DFT results

When TaSiC2 (space group P-4m2) is calculated with PET-OMAD-S (machine-learned potential), the bulk modulus is 208 GPa.

We ran DFT-PBEsol on zinc-blende lithium bromide and found that its bulk modulus is 21 GPa. Experimentally, LiBr (Fm-3m) has a bulk modulus of 24.7 GPa.

We ran DFT-PBEsol on rhombohedral germanium telluride (under biaxial strain of -0.75% in the (0001) plane) and found that its bulk modulus is 45 GPa. Experiment gives unstrained GeTe (R3m) a bulk modulus of 35 GPa (synchrotron powder XRD in a diamond anvil cell).

We ran DFT-PBEsol on ordered Sc0.5Ga0.5N (space group P3m1) (under biaxial strain of +1.5% in the (0001) plane) and found that its bulk modulus is 144 GPa.

We ran PET-OMAD-S (machine-learned potential) on YHg (space group Pm-3m) and found that its bulk modulus is 67 GPa.

We ran DFT-PBEsol on rock-salt beryllium oxide and found that its bulk modulus is 253 GPa. Experiment gives BeO (P63mc) a bulk modulus of 220 GPa (room temperature or extrapolated to static limit).

When Ru2RhNi (space group P3m1) is calculated with MACE-MPA-0 (machine-learned potential), the bulk modulus is 265 GPa.

When nickeline (nickel arsenide) is calculated with DFT-PBEsol, the bulk modulus is 155 GPa.

We ran DFT-PBEsol on rock-salt strontium oxide (space group Fm-3m) and found that its bulk modulus is 94 GPa. In experiments on it, the bulk modulus is 89.28 GPa (298 K, isothermal).

We ran DFT-PBEsol on HfMoCP (space group P3m1) and found that its bulk modulus is 221 GPa.

We ran MACE-MPA-0 (machine-learned potential) on TaNbCN (space group P3m1) and found that its bulk modulus is 330 GPa.

We ran DFT-PBE on palladium sulfide (space group P4_2/mmc) and found that its bulk modulus is 100 GPa.